[PBEsol] B4P2AsSb in #38, under 5 GPa pressure: calculated smallest direct gap = 0.686 eV
[PET-OMat-S (machine-learned potential)] NiCuAs2 (nickel copper arsenide) in #164: volume = 15.4 Å³/atom
[r2SCAN+D4] Rb2AuAgSe2 in C2/m (remark: doubtful: it includes the strain energy of another functional's geometry): formation energy = -0.78 eV/atom
[SOGGA] intermetallic ScHfGa6 in #123: formation energy = -0.53 eV/atom
[PBEsol+SOC] LaIr5Al2 in I4/mmm: density of states within about 0.2 eV of the Fermi level = 0.581 states/eV per atom
[LDA] Ge3HfO8 in #10: volume = 10.0 Å³/atom
[HSE06] ordered Zn0.5Cd0.5Ti2O5 in #38: highest zone-centre vibration of the computed cell = 1002 cm⁻¹, energy of mixing from ZnTi2O5 and CdTi2O5 in the Cmcm structure = 8.496 meV/atom
[LDA] Cs2CdCl3I in #107: bulk modulus = 22 GPa
[MS2] YScIn2N4 (yttrium scandium indium nitride) in #99, +2% equibiaxial strain in (001), other strain components zero: calculated band gap = 0.84 eV
[HSE06] intermetallic MgNbNi2 in #123 (remark: doubtful): density of states within about 0.2 eV of the Fermi level = 0.417 states/eV per atom, mean Fermi velocity = 5.093 10⁵ m/s
[SOGGA] cuprite (red copper oxide), applied [110]–[001] shear of +1.5% (remark: without LO-TO splitting): highest zone-center phonon frequency = 663 cm-1; vs experiment: unstrained Cu2O (cuprite, Pn-3m): highest zone-centre phonon 605 cm⁻¹ (single crystal, infrared reflectance with Kramers-Kronig transformation)
[TASK] intermetallic WRuCu2 in #119: density of states within about 0.2 eV of the Fermi level = 0.432 states/eV per atom, mean Fermi velocity = 3.371 10⁵ m/s
[PBEsol] Hg2TiSe2S2 in #42: formation energy = -0.51 eV/atom
[LDA] Ba4AsSe2Cl in #10: volume = 33.7 Å³/atom
[RS-DDH] ordered AlP0.75As0.25 in #160, (0001) biaxial strain, ε = -1%: calculated band gap = 2.02 eV
[PBEsol] Al2BP3 in #119: bulk modulus = 104 GPa